half-Heusler ScNiSb in F-43m
functional: PET-OMat-S (machine-learned potential)
lattice thermal conductivity (κ_xx + κ_yy + κ_zz)/3 at 300 K: 12.45 W/(m·K)
isotropic average of the lattice thermal conductivity tensor at 300 K in the absence of isotopic disorder: 12.83 W/(m·K)
lab value: thermal conductivity = 8.1 W/(m K) (295 K, measured total)

PbSb2O6 in P-31m
functional: PET-OMat-S (machine-learned potential)
lattice thermal conductivity (κ_xx + κ_yy + κ_zz)/3 at 300 K: 4.653 W/(m·K)
κ_L (⊥ c, 300 K): 5.948 W/(m·K)
c-axis phonon thermal conductivity κ_ph at T = 300 K: 2.062 W/(m·K)
isotropic average of the lattice thermal conductivity tensor at 300 K in the absence of isotopic disorder: 4.677 W/(m·K)